DFT results

tetragonal Ba3 O7 Ti2 (space group I4/mmm, no. 139) / hybrid DFT (HSE06) / theoretical Eg (direct) 3.42 eV
Na5CaSnSb (space group P-6m2) / r2SCAN+rVV10 / magnetization M 0.00 μB per atom
cubic Mo3 Tc1 (space group Fm-3m, no. 225) / anisotropic Eliashberg theory in PBEsol / superconducting critical temperature Tc (anisotropic Migdal–Eliashberg) 20.6 K; vs lab value: Mo3 Tc1 (phase not stated): superconducting temperature 15 K
monoclinic tantalum oxyphosphate (space group Cc, no. 9) / B3LYP / V/N 13.3 Å^3/atom; vs lab value: TaO(PO4) (P21/c): volume 14.08 Å³/atom (diffraction)
defect chalcopyrite CdGa2Te4 (space group I-4) / r2SCAN+rVV10 / V/N 32.0 Å^3/atom; vs lab value: volume 31.32 Å³/atom (diffraction)
orthorhombic Ca1 Cd2 Ni1 (space group Cmcm, no. 63) / DFT (r2SCAN) / mass density 6.50 g/cc / energy relative to competing phases 59 meV per atom / cohesive energy 2.44 eV/atom / D(EF) 0.58 per eV per atom
orthorhombic Be1 N1 Ti1 Zr2 (space group Cmcm, no. 63) / r2SCAN+rVV10 / energy width of the hyperbolic regime 0.00 eV / C* value in CIELAB colour space 10 / color coordinate L* 78 / CIELAB a* -1 / b* component in CIE L*a*b* color space 10 / minimum ħω_p over polarizations 2.45 eV
tetragonal B2 F8 Pb1 (space group P-4, no. 81) / r2SCAN+rVV10 / V/N 12.7 Å^3/atom
cubic As1 Rh1 Zn1 (space group F-43m, no. 216) / DFT (r2SCAN) / magnetization M 0.00 μB per atom
rhombohedral B2 Hf1 O6 Sr1 (space group R-3, no. 148), temperature: 300 / Boltzmann equation in PET-MAD (on a structure that the potential relaxed and DFT didn't) / average lattice thermal conductivity at room temperature from the Boltzmann transport equation with a machine-learned potential 4.30 W/m-K / κL along the highest-κL direction (BTE, MLIP, 300 K) 4.50 W/m-K / lattice thermal conductivity along the least conductive direction at room temperature (BTE, machine-learned potential) 4.00 W/m-K / κL,max/κL,min at room temperature (MLIP, BTE) 1.13 / average isotopically pure lattice thermal conductivity at room temperature (BTE, machine-learning potential) 4.40 W/m-K / mean ratio of phonon linewidth to phonon frequency at room temperature from the Boltzmann equation with MLIP force constants 2.3 %
monoclinic O6 Pb2 Sb1 Y1 (space group C2/c, no. 15) / DFT (r2SCAN) / V/N 14.5 Å^3/atom; vs lab value: volume 14.33 Å³/atom (300 K, diffraction)
orthorhombic N4 Na1 Ti1 Zr2 (space group Cmmm, no. 65) / a learned potential, quasi-harmonic to first order, on a structure that the potential relaxed and DFT didn't / average linear thermal expansion coefficient at room temperature (machine-learning potential) 8.4 10⁻⁶/K / linear thermal expansivity α averaged over 300–1000 K with a machine-learned force field 9.7 10⁻⁶/K / average Grüneisen parameter at room temperature from a machine-learning potential 2.01 / thermal pressure coefficient αK_T at room temperature (MLIP) 5.61 MPa/K / linear thermal expansion coefficient along the a axis at room temperature from a machine-learning potential 8.9 10⁻⁶/K / b-axis CTE at room temperature (ML potential) 6.9 10⁻⁶/K
rhombohedral Al4 Ge2 Ni1 Y1 (space group R-3m, no. 166) / DFT (r2SCAN) / theoretical band-gap energy 0.00 eV
TiSnO4 (space group Cmm2) / hybrid DFT (HSE06) / theoretical Eg (direct) 3.61 eV
tetragonal Be2 Pt2 Rb1 (space group I4/mmm, no. 139) / DFT (r2SCAN) / mass density 8.43 g/cc / energy relative to competing phases 390 meV per atom / cohesive energy 4.16 eV/atom / D(EF) 0.41 per eV per atom
orthorhombic N3 Nd2 Th1 (space group Immm, no. 71) / r2SCAN+rVV10 / mass density 9.13 g/cc / energy relative to competing phases -4 meV per atom / D(EF) 0.21 per eV per atom
B20 nickel monosilicide / DFT (r2SCAN) / α_sol (flat surface) 41 % / plasmonic FOM (−Re ε/Im ε) at 633 nm 0.21 / reflectance (633 nm) 60 % / luminous transmittance in daylight (10 nm film) 23 % / 633 nm reflectivity contrast between light polarizations 0 points / second-highest principal plasma energy divided by the highest 1
tetragonal Ir1 Pt5 Ta1 Ti1 (space group P4/mmm, no. 123) / DFT (r2SCAN) / mass density 19.06 g/cc / energy relative to competing phases 47 meV per atom / cohesive energy 6.82 eV/atom / D(EF) 0.25 per eV per atom
RbReO4 (space group R3m) / DFT (r2SCAN) / magnetization M 0.00 μB per atom
Tl3SrCl5 (space group Cm) / r2SCAN+rVV10 / theoretical band-gap energy 3.48 eV
LaRu2Al2B (space group P4/mmm) / DFT (r2SCAN) / mass density 6.68 g/cc / energy relative to competing phases -29 meV per atom / cohesive energy 5.67 eV/atom / D(EF) 0.32 per eV per atom
cubic Cu4 Ga1 Lu1 (space group F-43m, no. 216) / DFT (r2SCAN) / magnetization M 0.00 μB per atom
cubic Laves phase CuBe₂ / linear response in PBEsol / electron-phonon coupling strength 0.17
cubic S4 Sb1 Tl3 (space group I-43m, no. 217) / r2SCAN+rVV10 (remark: without LO-TO splitting) / highest optical phonon frequency at Γ 348 cm^-1
trigonal ordered Ta₀.₅Nb₀.₅SeCl (space group P3m1, no. 156) / hybrid DFT (HSE06) / theoretical Eg (direct) 1.56 eV
Pd3Te2 (space group Cmcm) / r2SCAN, from the optical spectrum / Drude plasma frequency 4.85 eV
hexagonal Hf2 S1 Zr1 (space group P-6m2, no. 187) / DFT (r2SCAN) / magnetization M 0.00 μB per atom
tetragonal Ir1 O4 Rb3 (space group I4/mmm, no. 139) / DFT (r2SCAN) (remark: the magnetic order is undecided) / max. atomic moment 0.66 μB
rhombohedral silver metavanadate (space group R3c, no. 161) / hybrid DFT (HSE06) / theoretical Eg (direct) 2.84 eV
rhombohedral manganese(III) chloride (space group R-3c, no. 167) / r2SCAN+rVV10 / max. atomic moment 4.01 μB / μ_0M_s 0.55 T / ferromagnetic stabilization energy relative to the lowest competing magnetic order 31 meV per magnetic atom
orthorhombic Al1 F6 Mg1 Rb1 (space group Imma, no. 74) / r2SCAN, of the electrons alone, at long wavelengths / birefringence Δn 0.006 / optical refractive index 1.388
hexagonal Ba1 Cl6 Pb2 (space group P-62m, no. 189) / vdW-DF-cx / V/N 26.2 Å^3/atom